At the LDA level, the (010) facet of GeMo₂Si₅V (Cm) (9.0 Å thin film) (remark: doubtful) shows a vacuum work function of 4.43 eV.

According to PBE, the (100) facet of Ti-Cu-Al compound TiCuAl₂ (Pmn2₁) (8.2 Å thin film) (remark: doubtful: it includes the strain energy of another functional's geometry) has a surface energy σ of 1.51 J m-2.

At the PBEsol level, La2Mg7Cd (C222) shows a density of states within about 0.4 eV of the Fermi energy of 0.712 states/eV per atom.

At the MACE-MPA-0 (machine-learned potential) level, Mg4Zn3O7 (R-3m) shows an elastic stiffness c44 of 69.41 GPa and a Hill-averaged Poisson ratio of 0.279.

At the r2SCAN level, the (110) facet of MoRuSi (molybdenum ruthenium silicide) (F4̄3m) (4.1 Å thin film) shows a mean nearest-neighbour distance of 2.366 Å, a height difference between the highest and lowest nuclei in the film of 2.104 Å and a shortest interatomic distance d_min of 2.341 Å.

According to PBE, ScYN₂ (scandium yttrium nitride) (C2) has a Voigt–Reuss–Hill shear modulus of 129.3 GPa and a Hill Young's modulus EH of 310.9 GPa.

According to PBEsol, tetragonal perovskite HfO₃Sr has a theoretical band gap of 4.07 eV. When HfO3Sr (cubic perovskite, Pm-3m) is measured, the band gap is 6.1 eV.

According to PBE+D4, neutral In on the Al site (site 1 of 2) in Al₂InGaO₆ (aluminum indium gallium oxide) (R3) (40-atom simulation cell) has a theoretical largest eigenvalue gap in the neighborhood of the Fermi level of 3.134 eV and a theoretical HOMO-LUMO energy gap ΔEHL of 3.134 eV.

At the r2SCAN level, a neutral Bi-site vacancy in rucklidgeite (Bi₂PbTe₄) (R3̄m) (28-atom supercell, referenced to the pure elements) (remark: doubtful: it includes the strain energy of another functional's geometry) shows an energy of formation of 2.61 eV.

At the SCAN level, Sn-site Bi in Ba₂TiSnO₆ (barium titanium tin oxide) (Fm3̄m) (substituted fraction x = 1/4) (remark: doubtful) shows a total spin moment ms of the cell of 0.408 μB and a maximum local spin moment of 0.082 μB.

According to LDA, the (100) surface of SnGe3 (Pmn21) (6.3 Å film, hydrogen-capped) has a valence band maximum below the vacuum level of 5.06 eV.

According to LDA, LiN₂P (I4̄2d) has a theoretical Eg^dir of 4.529 eV.

At the LDA level, Si-site Ga in C₃GeSi₄ (P4̄3m) (dopant: Ga, 6.25%) shows a density of states within about 0.4 eV of the Fermi energy of 0.168 states/eV per atom.

At the PBEsol level, Au on a lattice site (site 2 of 2) in 4H hexagonal Ag (dopant: Au, 2.78%) shows a unit-cell edge length a of 2.868 Å, a lattice parameter c of 9.361 Å, a mean dopant-site bond length (CN = 12) of 2.870 Å and a change in average atomic volume of 0.015 %.

At the SCAN level, Ge₄Si₇Sn₃ (Cm) (remark: doubtful: it includes the strain energy of another functional's geometry) shows a formation energy of 0.11 eV/atom.

According to r2SCAN, CuInO₂ (copper indium oxide) (P3m1) has a cell volume per atom of 13.8 Å³/atom. In the lab, CuInO2 (R-3m) shows a volume of 13.60 Å³/atom (diffraction).